Calculations on rhombohedral AgInS2 in R-3m, no. 166 with SCAN yield a computed smallest valence-to-conduction band gap at the same k-point of 0.342 eV. As measured, AgInS2 (chalcopyrite, I-42d) has a band gap of 1.9 eV (direct, at unspecified low temperature, electroreflectance).

With DFT (r2SCAN), we obtain for rhombohedral ScInC3N6 in R3c, no. 161 a formation energy from the elements of -0.5 eV atom⁻¹.

Calculations on 15R-ZnS in R3m with Stillinger-Weber (force field) yield a volume of 20 Å3/atom. Measurements on it find a volume of 19.85 Å³/atom (15-layer polytype, diffraction).

Calculations on tetragonal Ba3ZrTi2O9 in P4mm, no. 99 (at 20 gigapascals) with DFT (PBEsol) (remark: doubtful) yield a hole effective mass (harmonic mean over directions) of 0.577 m0.